r2SCAN meta-GGA gives Hf$_3$Fe$_2$Si$_3$ (Cmcm, #63) a maximum local moment m$_{max}$ of 1.86 μ_B, a magnetization of 0.00 T, an absolute spin polarisation at the Fermi level of 0.00 % and a min(E$_{non}$-FM) − E$_{FM}$ of -17 meV per magnetic atom.
BEEF-vdW, on RPBE's structures gives the (10$\bar{1}$4) facet of HfTaC$_2$ (R$\bar{3}$m, #166) an O adsorption energy (BEEF-vdW) of -0.01 eV.
r2SCAN meta-GGA gives a neutral C vacancy in V5C2 (C2/c) a vacancy formation energy of the most electronegative element of 2.88 eV and a net magnetic moment of the vacancy supercell relative to the pristine supercell of 0.00 μ_B.
r2SCAN meta-GGA gives IrO$_2$ (P4$_2$/mnm, #136) a magnetic moment per atom of 0.0 μB per atom.
r2SCAN meta-GGA gives Ni3ZnB2 (C2/m) a magnetic moment per atom of 0.0 μB per atom.
r2SCAN meta-GGA predicts that the (10$\bar{1}$) facet of Sc$_6$N$_5$ (C2/m, #12) has a work function Φ of 2.5 eV.
r2SCAN meta-GGA gives the (117) facet of TcFe$_8$ (Fmmm, #69) a γ$_{surf}$ of 2.5 J m⁻².
r2SCAN meta-GGA gives Ba24Ge7O36(NO4) (I-4m2) a theoretical bandgap of 0.9 eV.
r2SCAN+U gives Sc$_2$V$_2$O$_7$ (Fd$\bar{3}$m, #227) a K$_0$ of 223 GPa.
r2SCAN meta-GGA predicts that cubic Tl$_2$O$_3$ (NM calculation) has a formation energy from the elements of -0.8 eV/atom. Experiment gives Tl2O3 (Mn2O3 type (D5_3), Ia-3) a formation enthalpy of -394.6 kJ/mol (298 K).
HSE06 hybrid DFT predicts that BaErAgSe$_3$ (Cmcm, #63) (remark: 4f levels left out) has a theoretical min. direct gap of 2.36 eV.
r2SCAN meta-GGA predicts that Ca$_2$Nb$_2$O$_7$ (Fd$\bar{3}$m, #227) has a K$_0$ of 155 GPa.
r2SCAN+rVV10, against HSE06's band edges predicts that Zn-site Ti (Ti$_{\mathrm{Zn}}$) in CdZn$_4$Te$_4$Se (Imm2, #44) has a donor level below the CBM of 1.13 eV and an ionization energy of the deepest defect level, measured from the nearer band edge of 0.90 eV.
r2SCAN+rVV10 gives BaMgCdSe3 (Cmcm) a K$_0$ of 43 GPa.
r2SCAN meta-GGA predicts that the (001) facet of Y$_2$Ir$_2$Al (Immm, #71) has a γ$_{surf}$ of 1.3 J m⁻².
DFT-LDA predicts that TaMoN (P4/nmm, #129) has a V/N of 12 Å³ per atom. In experiments on TaMoN (P4/nmm), the volume is 12.34 Å³/atom (diffraction).
r2SCAN meta-GGA predicts that Fe$_5$Al$_4$ (I4/mmm, #139) has a maximum local moment m$_{max}$ of 2.82 μ_B, a magnetization of 1.25 T, an absolute spin polarisation at the Fermi level of 40 % and a min(E$_{non}$-FM) − E$_{FM}$ of 119 meV per magnetic atom.
r2SCAN meta-GGA predicts that the (102) facet of Ga$_2$GeS (I$\bar{4}$2d, #122) has a γ$_{surf}$ of 0.7 J m⁻².
the study of adsorption in HSE06+D4 (starting from r2SCAN's structures) predicts that the (121) facet of Y$_3$Pt$_4$Si$_4$ (Immm, #71) has a ΔE$_{ads}$(CO) at the HSE06-D4 level of -1.286 eV.
r2SCAN meta-GGA predicts that the (10$\bar{1}$1) facet of Hf$_2$AuAl$_3$ (R$\bar{3}$m, #166) has a γ$_{surf}$ of 1.8 J m⁻².
r2SCAN meta-GGA gives NaNbO$_2$ (P6$_3$/mmc, #194) an electron DOS mass of 4.49 mₑ, a valence-band DOS effective mass of 0.76 mₑ, a closest approach in energy of the next band to the lowest conduction band in the vicinity of the CBM of 0.04 eV, a minimum directional electron effective mass of 1.23 mₑ, an effective electron mass m$_n$* in the direction of largest mass of 1.81 mₑ and an absolute CBM offset between spin channels of 0.00 eV.
r2SCAN meta-GGA gives the (112) facet of HfPdCu (I4mm, #107) a γ$_{surf}$ of 2.0 J m⁻².
HSEsol predicts that Bi12NiTa3O28 (P1) (remark: the magnetic order is undecided) has a magnetic moment per atom of 0.0 μB per atom.
r2SCAN meta-GGA gives orthorhombic FeS$_2$ a shear modulus of 136 GPa and an elastic modulus of 316 GPa. When FeS2 (pyrite, Pa-3) is measured, the shear modulus is 125.8 GPa and the Young's modulus is 286.8 GPa (298 K, average value).
HSE06 hybrid DFT gives Ba$_2$GeP$_2$ (P2$_1$/c, #14) a theoretical bandgap of 0.9 eV.
r2SCAN+rVV10 gives Ti$_4$ZnBi$_2$ (I4/mcm, #140) a magnetic moment per atom of 0.7 μB per atom.
r2SCAN meta-GGA gives LaSn$_2$ (Cmmm, #65) a magnetic moment per atom of 0.0 μB per atom.
DD-r2SCANH with spin-orbit coupling gives AgCd$_2$GaTe$_4$ (I$\bar{4}$2m, #121) a theoretical bandgap of 1.4 eV.
r2SCAN+rVV10 gives CdAl5 (P6/mmm) a formation energy from the elements of 0.2 eV/atom.
r2SCAN meta-GGA predicts that CoPd$_2$Pt$_2$ (I4/mmm, #139) has a formation energy from the elements of -0.1 eV/atom.
r2SCAN+U+rVV10 gives Ca2Mn(PO4)2·2H2O (P-1) a maximum local moment m$_{max}$ of 4.26 μ_B, a magnetization of 0.00 T and a min(E$_{non}$-FM) − E$_{FM}$ of -1 meV per magnetic atom.
r2SCAN meta-GGA gives MnCu3 (Pm-3m) a K$_0$ of 136 GPa.